Computed values

Formula	Symmetry	System	Method	Remark	Result	observed
NaZnSeH	R-3m	-	PET-OMAD-S (machine-learned potential)	without LO-TO splitting	highest phonon wavenumber at q = 0 (without LO–TO splitting) 1599 cm^-1	-
AcAgSeO6	P312	-	LAK	-	formation energy from the elements -1.41 eV per atom	-
ordered Mg0.5Zn0.5SnSb2	I-4	-	DFT (r2SCAN)	-	mean atomic volume 33.1 Å³/atom	-
FeRu5Si4	P4/mmm	-	hybrid DFT (HSE06)	not the ground state	total magnetic moment per atom 0.45 Bohr magnetons per atom	-
RuPdSi4	R-3m	-	optB88-vdW	doubtful: it includes the strain energy of another functional's geometry	formation energy from the elements -0.16 eV per atom	-
H2ZnF4	C2/m	-	r2SCAN-L	doubtful	hole effective mass (harmonic mean over directions) 2.776 mₑ	-
TiCo2Sn	P4/mmm	+0.5% (001) biaxial strain	hybrid DFT (HSE06)	doubtful	total magnetic moment per atom 0.51 Bohr magnetons per atom	unstrained TiCo2Sn (Fm-3m): saturation moment per atom = 0.49 μB
Pt3O8	R-3	-	MACE-MPA-0 (machine-learned potential)	-	frequency of the lowest Γ-point optical mode (negative values denote imaginary frequencies) 137.0 cm^-1	-
SnInBiTe4	-	sheet, +2% uniaxial strain along a shortest lattice vector	HSEsol	doubtful	EA 4.33 eV	-
ordered Sc2P0.5As0.5Bi	P2/m	-3% (010) biaxial strain	DFT (r2SCAN)	-	a-axis length 6.690 Å; b-axis length 4.075 Å; unit-cell parameter c 6.911 Å; density ρ 6.555 g/cm^3; average nearest-neighbor distance ⟨d_NN⟩ 2.708 Å; shortest P nearest-neighbour distance 2.625 Å	-
W2CoPtNi2	P4mm	-	DFT (LDA)	-	formation energy from the elements -0.02 eV per atom	-
AgScSiSe4	I-4	-	DFT (r2SCAN)	-	mean atomic volume 26.1 Å³/atom	-
silicon tetrachloride (SiCl4)	I-43m	-	rev-vdW-DF2	-	strong-absorption onset (α = 10 μm⁻¹) 6.033 eV; reflectance at 589 nm 6.823 %; refractive index at 589 nm 1.707; extinction coefficient k at 589 nm 0.000; refractive index at 193 nm 2.264; extinction coefficient k at 193 nm 0.185	-
NaBaP	F-43m	-	PET-OMAD-S (machine-learned potential)	without LO-TO splitting	highest phonon wavenumber at q = 0 (without LO–TO splitting) 184 cm^-1	-
CaY3Al8	R3m	-	hybrid DFT (HSE06)	-	density of states within about 0.4 eV of the Fermi energy 0.423 states/eV per atom	-
Ni7PtAl4	Pm	-	HISS	-	theoretical band-gap energy 0.00 eV	-
C12H16CdN2S8	C2/m	+0.8% (010) biaxial strain	DFT (LDA)	doubtful	hole effective mass (harmonic mean over directions) 2.909 mₑ	-
XeF3	P2_1/c	-	HISS+SOC	-	theoretical minimum direct band gap 5.020 eV	-
YPt2Al	P6_3/mmc	-	DFT-PBEsol	-	density of states within about 0.2 eV of the Fermi energy 0.522 states/eV per atom; arithmetic mean of the Voigt and Reuss shear moduli 53.05 GPa; VRH Young's modulus 141.6 GPa; elastic stiffness c11 220.0 GPa; elastic stiffness c12 133.2 GPa; elastic stiffness c13 96.79 GPa	-
IrAl5	P4/mmm	-	MS2	-	density of states within about 0.2 eV of the Fermi energy 0.318 states/eV per atom	-
BaRuAs	P4/nmm	-	HSE06+D3(BJ)	-	frequency of the lowest Γ-point optical mode (negative values denote imaginary frequencies) 69.33 cm^-1	-
ZrPdAuIn	F-43m	-	DFT-PBEsol	-	formation energy from the elements -0.64 eV per atom	-
MgPdRuGe2	I-4m2	-	DFT-PBEsol	-	mean atomic volume 17.0 Å³/atom	-
ZrRuOsAl	F-43m	keeping the ZrRuFeAl lattice	MACE-MPA-0 (machine-learned potential)	-	longitudinal sound velocity v_l (polycrystalline) 6.153 km s⁻¹; polycrystalline transverse sound velocity 3.259 km s⁻¹; Debye characteristic temperature from elastic data 439.2 K	-
MnNi6Zn	P4/mmm	-	MS1	-	density of states within about 0.2 eV of the Fermi energy 0.536 states/eV per atom; spin polarisation in the vicinity of the Fermi level -30.13 %; maximum site-projected spin moment 3.518 μB	-
Ni3Pb4	C2/m	-	DFT (r2SCAN)	-	mean atomic volume 20.0 Å³/atom	-
orthorhombic germanium monosulfide	-	under +3.6% shear between [010] and [001]	DFT (LDA)	-	strong-absorption onset (α = 10 μm⁻¹) 1.822 eV; reflectance at 589 nm 43.93 %; refractive index at 589 nm 4.636; refractive index at 193 nm 1.236; extinction coefficient k at 193 nm 2.473	unstrained GeS (Pnma): refractive index = 3.267 (at 589 nm)
Nb7Pt	I4/mmm	-	MACE-MPA-0 (machine-learned potential)	-	frequency of the lowest Γ-point optical mode (negative values denote imaginary frequencies) 96.76 cm^-1	-
RuCoSi	P4/nmm	-1.5% biaxial strain in the (001) plane	DFT (r2SCAN)	-	total magnetic moment per atom 0.56 Bohr magnetons per atom	-
InSbF6	C2/m	+3% uniaxial deformation along [100]	DFT-PBEsol	-	energy relative to the unstrained structure 0.290 meV atom⁻¹; stress along the uniaxial loading direction (positive for tension) 0.647 GPa	-
ZrTa3Si3Ge	Pm	-	PET-OMat-S (machine-learned potential)	without LO-TO splitting	highest phonon wavenumber at q = 0 (without LO–TO splitting) 431 cm^-1	-
VNi2Ge	P2_1/m	-	DFT (r2SCAN)	-	formation energy from the elements -0.23 eV per atom	-